Q: What does HSE06@PBE give for a sheet of MoSe2?
A: The computed electronic band gap is 1.98 eV.

Q: What does MACE-MPA-0 (machine-learned potential) give for SiGe in Iba2 (+3.6% biaxial strain in the (001) plane)?
A: The V/N is 20.8 A^3/atom.

Task: estimate the GW (G0W0@PBE) result for BC2N in Pmm2.
Answer: computed electronic band gap 2.98 eV
As measured, BC2N (phase not stated) has a band gap of 2.0 eV.

Task: estimate the PET-MAD-S 1.6 (machine-learned potential) result for YGa2AlN4 in I-4m2.
Answer: ΔEf -0.75 eV per atom

Task: estimate the PBEsol result for ScIn2Al3N6 in P31m.
Answer: electron band mass 0.30 m₀

Q: What does PET-OMat-S (machine-learned potential) give for LaHg2 in P6/mmm (under biaxial strain of -1% in the (0001) plane)?
A: The strain-induced change in total energy is 1.429 meV atom⁻¹ and the mean biaxial stress (tension positive) is -0.867 GPa.

Q: What does SevenNet-0 (machine-learned potential) give for HfVO4 in R-3m?
A: The bulk modulus B0 is 256 GPa.

Q: What does PBE+D3(BJ) give for VSeS in P-6m2 (using the WSeS cell parameters) (remark: without LO-TO splitting)?
A: The maximum zone-center phonon frequency (no LO-TO splitting) is 410 1/cm.

Q: What does SevenNet-l3i5+D3(BJ) (machine-learned potential) give for 8H-zinc(II) sulfide in P63mc (under biaxial strain of -1% in the (10-10) plane)?
A: The V/N is 19.3 A^3/atom.
When unstrained ZnS (8-layer polytype, P63mc) is measured, the volume is 19.71 Å³/atom (diffraction).

Q: What does GFN1-xTB (tight binding) give for NbWS2Se2 in P3m1?
A: The average DOS within approximately ±0.4 eV of the Fermi level is 0.563 states/eV per atom.

Q: What does MACE-MPA-0 (machine-learned potential) give for stannite-type Cu2HgSiTe4 (under biaxial strain of -1.2% in the (001) plane)?
A: The V/N is 28.9 A^3/atom.

Q: What does PBEsol give for TaNb2PO10 in P-4 (remark: doubtful)?
A: The electron band mass is 1.62 m₀.